[DFT-HSE06] SrAlTaO5 (Cmme): calculated E_g = 5.39 eV
[DD-r2SCANH with spin-orbit coupling] Rb2MgSiS4 (C2): calculated E_g = 5.65 eV
[DFT-HSE06] Cs2BaP2O7 (C2): calculated E_g = 6.49 eV
[DFT-HSE06] Cs3Sb2Br9 (P-3m1): calculated E_g = 2.38 eV [experiment: optical gap = 2.31 eV (layered vacancy-ordered perovskite, powder, UV-vis reflectance)]